{"compound": "Ti3AlNaO8", "space_group": "No. 8", "method": "r2SCAN", "heat of formation [eV/atom]": -3.19}
{"compound": "PdK2As2", "space_group": "No. 63", "method": "HSE06", "heat of formation [eV/atom]": -0.61}
{"compound": "InGeO3", "space_group": "P-31m", "method": "perturbation theory (r2SCAN)", "ε_inf specified in the AMSET settings": 3.8}
{"compound": "ScAsO3", "space_group": "No. 62", "method": "r2SCAN", "magnetization M [μB/atom]": 0.00}
{"compound": "Ga7AgBa2", "space_group": "No. 115", "method": "r2SCAN", "density [g/cm^3]": 6.41, "E_compound − E_competing phases [meV per atom]": 8, "cohesive energy Ec [eV/atom]": 3.14, "density of states at the Fermi level [per eV per atom]": 0.32}
{"compound": "ZnMnCr4S8", "space_group": "F-43m", "method": "r2SCAN", "heat of formation [eV/atom]": -1.09}
{"compound": "LaIn3S6", "space_group": "P21/m", "system": "(10-1) surface", "method": "r2SCAN+rVV10", "IP [eV]": 6.20}
{"compound": "(101)-oriented Al6Co surface", "space_group": "No. 63", "system": "NSP calculation", "method": "PBEsol", "WF [eV]": 4.25}
{"compound": "DyOF", "space_group": "R-3m", "method": "r2SCAN", "density [g/cm^3]": 8.40, "E_compound − E_competing phases [meV per atom]": -34, "lab value": "DyOF (phase not stated): density 8.18 g/cm³"}
{"compound": "(211)-oriented OsMn surface", "space_group": "No. 221", "method": "r2SCAN", "specific surface energy [J m-2]": 3.04}
{"compound": "rhombohedral antimony tritelluride", "space_group": "No. 166", "method": "Meep, on r2SCAN+D4 with the gap of HSE06", "extinction ratio of the wire grid at 248 nm [dB]": 11.6, "TM transmittance of the wire-grid polarizer at 248 nm [%]": 40}
{"compound": "HfVO4", "space_group": "P2/c", "system": "temperature: 300", "method": "HSE06", "four-phonon scattering rate normalized to the total rate for heat-carrying phonons at room temperature (BTE at the HSE06 level) [%]": 3.7, "Λ50 at room temperature (phonon BTE, HSE06) [nm]": 39.0}
{"compound": "zincospiroffite (Zn2Te3O8)", "method": "HSE06", "atomic volume [Å³/atom]": 15.2, "lab value": "volume 14.82 Å³/atom (diffraction)"}
{"compound": "CdGdRbTe3", "space_group": "No. 63", "system": "temperature: 300", "method": "Boltzmann equation in PBEsol", "average fractional linewidth Γ/ω at room temperature from the phonon BTE with PBEsol force constants [%]": 3.31, "coherence fraction κC/κL at room temperature (PBEsol, BTE) [%]": 12.39}
{"compound": "AlGaAu2O4", "space_group": "No. 164", "method": "HSE06", "computed band gap [eV]": 1.35}
{"compound": "AlFe3H", "space_group": "No. 221", "method": "phonons alone in PBEsol, with the spins held in order, at 300 K", "electron-phonon resistivity ρe-ph at room temperature [μΩ·cm]": 30.23}
{"compound": "orthorhombic gadolinium manganite", "method": "HSE06", "computed direct gap Eg^dir [eV]": 1.80}
{"compound": "ErHPo", "space_group": "P-6m2", "system": "(20-21) surface", "method": "r2SCAN", "remark": "may be polar", "specific surface energy [J m-2]": 0.74}
{"compound": "CdK2GeS4", "space_group": "No. 5", "system": "element: Cd", "method": "r2SCAN-L", "change of ¹¹³Cd's shielding with volume [ppm per %]": 9.86, "largest ¹¹³Cd shielding span [ppm]": 129}
{"compound": "Rb2SiAs2", "space_group": "Ibam", "method": "TASK", "computed band gap [eV]": 2.28}
{"compound": "VNbBa2O6", "space_group": "No. 139", "method": "r2SCAN, for the best-conducting or the mean polarisation", "threshold energy for interband transitions to give ε″ = 1 (most conductive or averaged polarisation) [eV]": 1.92}
{"compound": "rutile chromium(IV) oxide", "method": "r2SCAN+U", "modulus of rigidity (G) [GPa]": 119, "Young's modulus of elasticity [GPa]": 307}
{"compound": "MnSrF4", "space_group": "No. 88", "method": "r2SCAN+U", "maximum on-site magnetic moment [Bohr magnetons]": 4.17, "μ_0M_s [T]": 0.00, "energy advantage of parallel spin alignment over the best alternative arrangement [meV per magnetic atom]": -1}
{"compound": "(100)-oriented Ga3ZnPr surface", "space_group": "No. 107", "method": "r2SCAN", "specific surface energy [J m-2]": 0.89}